Calculated properties

With DFT-PBE, we obtain for the (11-20) face of trigonal ordered CdSe0.5Te0.5 (P3m1) (slab thickness = 4.5 Å) a surface energy per unit area of 0.15 J/m2. With GFN1-xTB (tight binding), we obtain for monoclinic niobium diselenide (Cm) an atomic volume of 17.6 Å³/atom. When NbSe2 (P-6m2) is measured, the volume is 22.24 Å³/atom (diffraction). Calculations on a (111)-oriented film of Pt3Mn (t ≈ 9 Å, outermost Mn atoms replaced with Ta) with DFT-PBE yield a spin polarisation near the Fermi level of 29.01 % and a largest single-site spin moment (m_max) of 3.799 Bohr magnetons. Calculations on W substituting for Hf in HfTa2NbN4 (P-6m2) (1 in 4) with PET-OMAD-S (machine-learned potential) yield an energy of substitution of 3.23 eV. With PBE+D3(BJ), we obtain for the (010) surface of In3Ga2As5 (Cm) (6.4 Å film) (remark: doubtful: it includes the strain energy of another functional's geometry) a surface energy per unit area of 0.71 J/m2. Calculations on a neutral Cd-on-Sn antisite in orthorhombic SnZnCdO4 (Imma) (supercell size: 28 atoms, reference: pure elements) with revTPSS (remark: doubtful: it includes the strain energy of another functional's geometry) yield a defect formation energy of 4.61 eV. With DFT (LDA), we obtain for L12 Ag3Au (Pm-3m) an atomic volume of 16.2 Å³/atom. Calculations on the (110) surface of beta-tin Si (I41/amd) (10.2 Å film) with DFT-PBE yield a WF of 4.86 eV. Measurements on Si (Fd-3m) find a work function of 4.7 eV (single crystal, (110) face, clean reconstructed surface). With DFT-PBE, we obtain for monoclinic ordered In0.2Ga0.2Al0.6P0.4As0.6 (Cm) an atomic volume of 23.5 Å³/atom. Calculations on a substitutional Sb impurity at the S site (next to 1 Mg and 3 Zn) in trigonal ordered Mg0.5Zn0.5S0.75Se0.25 (P3m1) (doped with 16.7% antimony, biaxially strained by +1.6% in the ordered crystal's own (0001) plane) with HSE03 (remark: doubtful) yield a total magnetic moment per cell of 0.000 Bohr magnetons and a largest single-site spin moment (m_max) of 0.000 Bohr magnetons. With MACE-MPA-0 (machine-learned potential), we obtain for orthorhombic IrCoNiSi6 (Imm2) a bulk modulus B_0 of 171 GPa. Calculations on rhombohedral Al6C3N2 (R-3m) with DFT-HSE06 (remark: doubtful) yield a calculated largest energy gap near the Fermi level of 0.242 eV. With DFT (LDA), we obtain for the (001) face of cubic chromium (Im-3m) (slab thickness = 8.5 Å) (remark: doubtful) a density of states within about 0.2 eV of the Fermi energy of 1.332 states/eV per atom. With DFT-PBEsol, we obtain for the (11-20) face of rhombohedral ordered Mg0.5Zn0.5Te (R3m) (slab thickness = 4.4 Å) a surface energy per unit area of 0.29 J/m2. Calculations on orthorhombic ordered In0.25Ga0.25Al0.5As0.5Sb0.5 (Fmm2) with DFT-r2SCAN yield an atomic volume of 27.2 Å³/atom. With HSE06@PBE, we obtain for a sheet of Sn2BiNbO6 (R3) (1 layer) an electron affinity χ of 2.12 eV.